First-principles data

## PbCdSSe in R3m, +3% (0001) biaxial strain, out-of-plane dimension fixed
vdW-DF-C09 results
computed smallest direct gap: 1.036 eV

## CdZn4SSe4 in Imm2
r2SCAN+D3(BJ) results
static dielectric constant ε_0: 9.3

## Na2TaNbO6 in P4/mmm
MACE-MPA-0 (machine-learned potential) results
atomic volume: 12.8 Å^3/atom

## Li2TaNbO6 in C2, uniaxial [010] strain of +3.6%
HSE06@PBE results
computed smallest direct gap: 5.815 eV

## CdZnSe2 in R3m
PBEsol results
atomic volume: 25.1 Å^3/atom

## BiFeO3 in R3m
PBEsol results
net spin moment: 0.00 μB/atom
measured: BiFeO3 (perovskite): saturation moment per atom 0.01 μB (in a saturating field, 5 K, weak ferromagnetism of canted antiferromagnet, epitaxial film, SQUID magnetometry)

## Mo3ReS6Se2 in P3m1, (0001) in-plane biaxial strain of +4.5%
GFN1-xTB (tight binding) results
remark: doubtful: it relaxed to a cell whose proportions differ from the given one's by over 8%
mean density of states in a window of roughly ±0.4 eV centred on E_F: 0.255 states/eV per atom
ΔE vs. the undeformed cell: 38.35 meV/atom
mean in-plane normal stress in the tension-positive convention: 7.054 GPa

## HfTi6N7 in C2/m, -2.4% uniaxial strain along [001]
revPBE results
computed band-gap energy: 0.00 eV

## CoAu2Ag in C2/m, uniaxial [100] strain of +0.8%
revPBE results
computed band-gap energy: 0.00 eV

## cubic perovskite potassium niobate
PET-MAD-S 1.6 (machine-learned potential) results
atomic volume: 12.8 Å^3/atom
measured: KNbO3 (P4mm): volume 12.98 Å³/atom (diffraction)

## PbSnSSe in R3m, shear strain of +4.5% between the [1-100] and [0001] directions
PET-OMat-S (machine-learned potential) results
ΔE vs. the undeformed cell: 5.512 meV/atom
shear stress: 1.511 GPa

## AgSbSn2O6 in R3
CHGNet 0.3.0 (machine-learned potential) results
C44: 20.90 GPa
Poisson's ratio from the Hill-averaged bulk and shear moduli: 0.353
longitudinal sound velocity v_l (polycrystalline): 4.204 km s⁻¹
transverse sound velocity v_t of the polycrystalline aggregate: 2.004 km s⁻¹
Debye temperature Θ_D from the average sound velocity: 271.5 K

## Li7Ag2N3 in R-3m, +1.8% shear strain between [1-100] and [0001]
mBJ results
remark: doubtful: the run may have ended in a false, metastable or unconverged electronic or spin state
computed band-gap energy: 1.80 eV

## barium zirconium sulfide (BaZrS3) in P3m1
PW91 results
computed smallest direct gap: 1.514 eV
measured: BaZrS3 (orthorhombic perovskite, Pnma): band gap 1.96 eV (single crystal, 80 K, photoluminescence)

## Li3Mn2Ni5O12 in C2
PBE+U results
lattice parameter along the a axis: 4.938 Å
b-axis length: 8.837 Å
c-axis lattice parameter: 9.781 Å
β (conventional cell): 100.9 °

## BaSrZr2O6 in Imm2, uniaxial [001] strain of +2.4%
r²SCAN results
computed band-gap energy: 3.91 eV

## InBNP in P3m1, at 5 GPa
PBE results
atomic volume: 13.6 Å^3/atom

## Ge2Bi2Te5 in Cm
PBE results
minimum distance from Te to its nearest neighbors: 2.751 Å
largest Te–ligand distance in the first coordination shell: 3.449 Å

## Zn2PbGeO6 in R3
PBE results
remark: doubtful: the gap is so narrow that the bands may be inverted
hole effective mass (harmonic mean over directions): 2.205 mₑ

## IrCo2Ni in P4/mmm, at 8 GPa
PBE results
remark: doubtful
net spin moment: 0.96 μB/atom

## BaCaMg4P4 in P2/m
PBEsol results
formation energy: -0.94 eV/atom

## WMoTe4 in P-6m2, at 4 GPa
rev-vdW-DF2 results
atomic volume: 23.5 Å^3/atom

## W3MnCo4P4 in Pm, +1.6% biaxial strain in the (010) plane
PBEsol results
remark: doubtful
strain perpendicular to the (010) plane: -1.972 %

## HfWO5 in C2
MACE-MPA-0 (machine-learned potential) results
lowest Γ-point phonon frequency excluding acoustic modes (imaginary reported as negative): 71.98 cm-1

## Mn2P2S3Se3 in R3
vdW-DF-cx results
conduction-band effective mass: 1.71 mₑ

## beta-Sn in I41/amd, -1% biaxial strain in the (001) plane
PET-OMat-S (machine-learned potential) results
ΔE vs. the undeformed cell: 2.002 meV/atom
mean in-plane normal stress in the tension-positive convention: -1.163 GPa

## TiTaCN in P3m1
PBEsol results
formation energy: -0.87 eV/atom

## hafnium tetrachloride (HfCl4) in P2/c, uniaxial [100] strain of +1%
PBE+D3(BJ) results
computed band-gap energy: 3.95 eV

## Ge2S3Se, sheet, on the lattice of Sn2S3Se
r²SCAN results
hole effective mass (harmonic mean over directions): 0.550 mₑ

## RuSbAs in Pmn2_1, (010) in-plane biaxial strain of +1%
PET-OMat-S (machine-learned potential) results
atomic volume: 19.7 Å^3/atom

## elpasolite Rb2KInF6, (001) in-plane biaxial strain of +3.6%
PBEsol results
conduction-band effective mass: 0.55 mₑ

## PbSi3CGe3 in R3m, at 6 GPa
GFN1-xTB (tight binding) results
computed band-gap energy: 0.00 eV